First-principles data

| Compound | Symmetry | System | Method | Remark | Elastic-constant Debye temperature TD [K] | experiment |
|---|---|---|---|---|---|---|
| tetragonal In2AlAs3 | I-4m2 | - | r2SCAN | - | 286.7 | - |
| Si7Ge4Sn3 | Cm | - | PET-OMat-S (machine-learned potential) | - | 361.7 | - |
| fcc Ni | - | - | optB86b-vdW | - | 495.6 | Debye temperature = 440 K (calorimetric, fit at T near theta/2) |
| monoclinic Ga6PAs2Sb3 | Pm | - | PBEsol | doubtful | 287.9 | - |
| tetragonal PdRu | P4/mmm | - | PBE | - | 419.9 | - |
| trigonal Ga2AlAsSb2 | P3m1 | - | PBEsol | - | 285.8 | - |
| hexagonal MgB2 | P6/mmm | on the lattice of HoB2 | r2SCAN | - | 792.2 | unstrained MgB2 (phase not stated): Debye temperature = 1050 K (calorimetric, from fields 0-9 T, specific heat) |
| tetragonal BaLiTeF | P4/nmm | - | PBE+D3(BJ) | - | 256.6 | - |
| cubic CoSn | Pm-3m | - | PBEsol | - | 183.7 | - |
| monoclinic MgZn4O5 | C2/m | - | PBEsol | - | 545.1 | - |
| monoclinic LaLuF6 | P2/m | - | PBE | - | 305.4 | - |
| CdMgSSe | Pmm2 | - | PBE | - | 233.6 | - |
| InGaAlAs3 | P3m1 | - | r2SCAN+D3(BJ) | - | 321.6 | - |
| tetragonal InGaAl2N4 | P-42m | - | PBEsol | - | 616.8 | - |
| rhombohedral GeSi9 | R3m | - | PET-OMAD-S (machine-learned potential) | - | 522.5 | - |
| trigonal PbNbAsO6 | P312 | - | PBE | - | 348.5 | - |
| Ga2AlP2Sb | Cm | - | PET-MAD-S 1.6 (machine-learned potential) | - | 358.6 | - |
| WMo | R-3m | - | PET-MAD-S 1.6 (machine-learned potential) | - | 207.1 | - |
| tetragonal GeSi7 | P-4m2 | - | PBE | - | 570.9 | - |
| hexagonal MoP | P-6m2 | - | PBEsol | - | 604.1 | Debye temperature = 573 K (hexagonal WC-type, single crystal, calorimetric, specific heat) |
| tetragonal GeSi4C5 | I-4m2 | - | PBEsol | - | 1018 | - |
| orthorhombic PbSnO3 | Cmcm | on the lattice of PbGeO3 | r2SCAN+rVV10 | - | 397.4 | - |
| WP | I41md | on the lattice of TaP | PBEsol | - | 394.0 | unstrained WP (Pnma): Debye temperature = 472 K (single crystal, calorimetric, low-temperature specific heat) |
| rhombohedral Ga3B2P5 | R3m | - | PET-OMAD-S (machine-learned potential) | - | 510.1 | - |
| Y2PF3 | Cmmm | - | PBEsol | - | 326.0 | - |
| trigonal GaAl2P3 | P3m1 | - | PBEsol | - | 489.2 | - |
| orthorhombic InGa2Sb3 | Cmc2_1 | - | SevenNet-l3i5 (machine-learned potential) | - | 180.3 | - |
| trigonal MgCd3S2Se2 | P3m1 | - | PBEsol | - | 208.4 | - |
| orthorhombic Sc3AlN4 | Pmmm | - | r2SCAN | - | 937.4 | - |
| hexagonal PdCd | P-6m2 | on the lattice of AgCd | revPBE | - | 177.5 | - |
| tetragonal Y2ScAlO6 | P4/mmm | - | PBEsol | - | 692.3 | - |
| trigonal GaAlAs2 | P3m1 | - | PBE | - | 346.6 | - |